Calculated properties

- CdAs₂ (I4₁22): HSE06 (remark: without LO-TO splitting) highest phonon wavenumber at q = 0 (without LO–TO splitting) 265 1/cm
- CdHgZn₃Te₅ (Imm2): PET-OMAD-S (machine-learned potential) lowest optical-branch frequency at the BZ center (negative for an imaginary mode) 24.59 1/cm, κ_l,avg (300 K) 2.030 W/mK, average lattice thermal conductivity of the isotopically pure crystal at 300 K 2.055 W/mK
- LuZrTaO₆ (P4₂nm): r2SCAN E_f -3.5 eV per atom
- L12 VPt₃, +3% uniaxial deformation along [001], cell otherwise fixed: PBEsol total magnetic moment per atom 0.3 μ_B/atom; vs observed: unstrained VPt3 (Pm-3m): saturation moment per atom 0.025 μB (4.2 K, high-field magnetization to 150 kOe)
- PbGe5SiC (Pmm2): PET-OMAD-S (machine-learned potential) mean atomic volume 21 Å3/atom
- β-GaS (P63/mmc): rVV10 (remark: doubtful) lattice contribution to the c-axis thermal conductivity at 300 K 2.129 W/mK; vs observed: thermal conductivity 10 W/(m K) (single crystal, in the basal plane, 295 K, steady-state heat flow)
- HfNb2Si2C5 (R3m): HSE06 calculated electronic band gap 0.0 eV
- LaHfN2I (P21/m), at 2 GPa: r2SCAN (remark: without LO-TO splitting) highest phonon wavenumber at q = 0 (without LO–TO splitting) 681 1/cm
- Na₃CdH₅ (I4/mcm): HSE06 calculated E_g (direct) 4.575 eV
- Ca2Zn2SiAs (P-6m2): PBEsol in-plane ρ_0 × λ (⊥ c) 15.06 10⁻¹⁶ Ω m², (ρλ)_c 32.85 10⁻¹⁶ Ω m², polycrystalline Poisson's ratio ν (Hill average) 0.261, polycrystalline P-wave velocity 4.813 km/s, shear sound speed (polycrystalline) 2.739 km/s, elastic Debye temperature θ_D 329.9 K
- W₂CuRh (Pmm2): HSE06 D(E) averaged from about 0.2 eV below to about 0.2 eV above E_F 0.475 states/eV per atom, Fermi-surface average of v_F 5.545 10⁵ m/s
- ScBrI2 (C2/m), at 1.5 GPa: LDA mean atomic volume 30 Å3/atom
- MgSnSe₂ (P-3m1): PBEsol mean atomic volume 24 Å3/atom
- Au₂HgSiSe₂Te₂ (Fmm2): r2SCAN D_calc 7.599 g/cm^3, avg. NN distance r_NN 2.505 Å, a-axis length 8.783 Å, b-axis length 8.815 Å, cell length c 11.69 Å, average distance from the Au site to its 4 nearest neighbors 2.664 Å
- Mg₂VI₆ (P-31m): HSE06+D3 a-axis length 7.151 Å, cell length c 7.025 Å, D_calc 4.596 g/cm^3, avg. NN distance r_NN 2.871 Å, avg. distance from Mg to its 6 NNs 2.909 Å
- Cd4Zn2S3Se3 (P3m1): r2SCAN mean atomic volume 25 Å3/atom